First-principles data

Formula, Symmetry, System, Method, Remark, Calculated widest gap in the density of states around EF [eV], Calculated E_gap (HOMO-LUMO) [eV], experiment
MgZnSiO4, Imma, "V_Si (q = 0), calculated in a cell of 28 atoms", DFT (r2SCAN), -, 2.817, 0.000, -
GaB4N3P2, R3m, "Zn substituting for Ga, 1 in 4", DFT-PBEsol, -, 0.227, 0.000, -
Mo2S3Se, P-3m1, "Sb_Se, substituted fraction x = 1/6", DFT (LDA), -, 0.241, 0.000, "Mo2S3Se (alloy, P63/mmc): optical gap = 1.79 eV (1 layer, photoluminescence)"
zirconium(IV) oxide, P42/nmc, "V_Zr (q = 0), calculated in a cell of 24 atoms", DFT-PBEsol, -, 3.255, 0.163, "undoped ZrO2 (tetragonal, P42/nmc): band gap = 5.8 eV"
Cd5SeTe4, R3m, -, PBEsol0, -, 1.696, 1.696, "Cd5SeTe4 (alloy, F-43m): band gap = 1.43 eV (photoluminescence)"
t-lanthanum orthovanadate, -, -, hybrid DFT (HSE06), -, 4.535, 4.535, "LaVO4 (monoclinic monazite, P21/c): band gap = 3.4 eV (powder, 300 K, diffuse reflectance)"
CuBiSCl2, Cmcm, "Br_S, 25% Br-doped", DFT-PBEsol, -, 0.525, 0.000, "undoped CuBiSCl2 (orthorhombic Cmcm): band gap = 1.25 eV (powder, UV-vis-NIR diffuse reflectance)"
Ga4Se3S, P3m1, "Hg_Ga (site 1 of 4), substituted fraction x = 1/16", DFT (LDA), "doubtful: the moment doesn't fit the electron count, so bands are partly filled on this k-mesh", 0.373, 0.000, -
yttrium aluminum oxide Y3AlO6, R3, -, DFT (LDA), -, 4.517, 4.517, -
Al2SeS, -, sheet, DFT-PBEsol, -, 1.991, 1.991, -
As4S3Se3, -, "As_S (q = 0) (site 2 of 3) in a sheet, calculated in a cell of 30 atoms", RPBE+D3, -, 0.702, 0.000, -
TiO2, C2221, "F substituting for O (site 3 of 3), 1 in 24", DFT (r2SCAN), "doubtful: the moment doesn't fit the electron count, so bands are partly filled on this k-mesh", 3.566, 0.000, undoped TiO2 (phase not stated): band gap = 3.0 eV (298 K)
monoclinic HfO2, P21/c, -, hybrid DFT (HSE06), -, 5.566, 5.566, band gap = 5.7 eV (monoclinic)
cristobalite-type BPO4, I-4, "neutral O vacancy, 30-atom cell", DFT-PBEsol, -, 6.360, 6.360, -
Al6PAs5, P3m1, -, DFT-PBEsol, -, 1.276, 1.276, -
Ga5PAs4, I-4, -, DFT (r2SCAN), -, 1.455, 1.455, "Ga5PAs4 (alloy, F-43m): band gap = 1.62 eV (300 K)"